Simulation summary

tetragonal In4Al2PNSb4 [P-4m2] (1 + 1 superlattice) was studied in GGA-PBEsol, where its formation energy equals 0.03 eV atom⁻¹.
TiCrCo2Sb2 [R3m] was studied in GGA-PBE (remark: doubtful), where its formation energy equals -0.23 eV atom⁻¹.
hexagonal YAgSn [P63mc] was studied in PET-MAD-S 1.6 (machine-learned potential), where its formation energy equals -0.68 eV atom⁻¹.
tetragonal MoWGe2Si2 [P4mm] (2 + 2 superlattice) was studied in r2SCAN+rVV10 (remark: doubtful: it includes the strain energy of another functional's geometry), where its formation energy equals -0.19 eV atom⁻¹.
monoclinic PdPtGe2 [P21/c] (2 + 2 superlattice) was studied in GGA-PBE, where its formation energy equals -0.47 eV atom⁻¹.
Within DFT-LDA, monoclinic Ge4SSeTe2 [Pm] is found to have a formation energy of -0.12 eV atom⁻¹.
cubic BZO was studied in GGA-PBE, where its formation energy equals -3.29 eV atom⁻¹. When BaZrO3 (Pm-3m) is measured, the formation enthalpy is -1780 kJ/mol (298 K, Barin's thermochemical tables).
Within GGA-PBEsol, hexagonal TaCuS2 [P63mc] (remark: doubtful: it includes the strain energy of another functional's geometry) is found to have a formation energy of -0.86 eV atom⁻¹.
Within r2SCAN+D3(BJ), monoclinic ZrSnSe2S2 [P2/m] (2 + 2 superlattice) is found to have a formation energy of -1.04 eV atom⁻¹.
La2Pt2SiGe [Pmm2] (2 + 2 superlattice) was studied in r2SCAN+rVV10 (remark: doubtful: it includes the strain energy of another functional's geometry), where its formation energy equals -1.24 eV atom⁻¹.
trigonal MoWSi2C4 [P3m1] (1 + 1 superlattice) was studied in MACE-MPA-0 (machine-learned potential), where its formation energy equals 0.15 eV atom⁻¹.
Within PET-OMat-S (machine-learned potential), trigonal SrMg2N2 [P-3m1] is found to have a formation energy of -0.74 eV atom⁻¹.
Within PET-MAD-S 1.6 (machine-learned potential), tetragonal LaPd2GaSb [P4/nmm] (1 + 1 superlattice) is found to have a formation energy of -0.96 eV atom⁻¹.
tetragonal SnSi2GeO8 [P-4m2] (1 + 1 superlattice) was studied in r2SCAN meta-GGA (remark: doubtful: it includes the strain energy of another functional's geometry), where its formation energy equals -2.16 eV atom⁻¹.
Fe2CuPtNi4 [P2/m] (2 + 2 superlattice) was studied in RPBE (remark: doubtful: it includes the strain energy of another functional's geometry), where its formation energy equals -0.03 eV atom⁻¹.
Within GGA-PBEsol, Co2NiPdGeSi3 [Pm] (2 + 2 superlattice) is found to have a formation energy of -0.56 eV atom⁻¹.
MgCdSeS [Pc] (2 + 2 superlattice) was studied in revPBE, where its formation energy equals -1.02 eV atom⁻¹.
trigonal AgAuNi2Pd2Sn2 [P3m1] (2 + 2 superlattice) was studied in PET-OMat-S (machine-learned potential), where its formation energy equals -0.04 eV atom⁻¹.
GaAlS3 [Cc] was studied in WC (remark: doubtful: it includes the strain energy of another functional's geometry), where its formation energy equals -0.91 eV atom⁻¹.
monoclinic HfTiN2 [C2/m] was studied in r2SCAN meta-GGA, where its formation energy equals -1.98 eV atom⁻¹.
Within GGA-PBEsol, HfZr3C2N2 [Cmmm] (1 + 1 superlattice) is found to have a formation energy of -1.51 eV atom⁻¹.
monoclinic Ni3Sn2BiSb [Cm] (1 + 1 superlattice) was studied in PET-OMat-S (machine-learned potential), where its formation energy equals -0.14 eV atom⁻¹.
orthorhombic TiVGe2 [Immm] was studied in r2SCAN meta-GGA, where its formation energy equals -0.30 eV atom⁻¹.
cubic lanthanum aluminum oxide [Pm-3m] was studied in PBE+D3(BJ) (remark: doubtful: it includes the strain energy of another functional's geometry), where its formation energy equals -3.36 eV atom⁻¹. In experiments on LaAlO3 (R-3c), the formation enthalpy is -3.7185 eV/atom (298 K).
Within PBE+D3(BJ), a 2D sheet of zirconium(IV) sulfide is found to have a formation energy of -1.59 eV atom⁻¹.
Within PBEsol+D3, Mg2SSe [R3m] (remark: doubtful: it includes the strain energy of another functional's geometry) is found to have a formation energy of -1.36 eV atom⁻¹.
A 2D sheet of ScSbSe2Te was studied in revTPSS (remark: doubtful: it includes the strain energy of another functional's geometry), where its formation energy equals -0.83 eV atom⁻¹.
tetragonal MgCdSi2As2P2 [P-4] (2 + 2 superlattice) was studied in MACE-MPA-0 (machine-learned potential), where its formation energy equals -0.27 eV atom⁻¹.
orthorhombic MnPtPdNi [Pmmm] was studied in r2SCAN meta-GGA (remark: doubtful: it includes the strain energy of another functional's geometry), where its formation energy equals -0.37 eV atom⁻¹.
Within PET-MAD-S 1.6 (machine-learned potential), monoclinic Zn6SSe5 [Cm] is found to have a formation energy of -0.89 eV atom⁻¹.
Within r2SCAN meta-GGA, hexagonal Ni2SnBi [P-6m2] (3 + 3 superlattice) is found to have a formation energy of -0.09 eV atom⁻¹.
orthorhombic Mg3Zn3S2Se4 [Pmn21] (2 + 2 superlattice) was studied in r2SCAN meta-GGA, where its formation energy equals -1.19 eV atom⁻¹.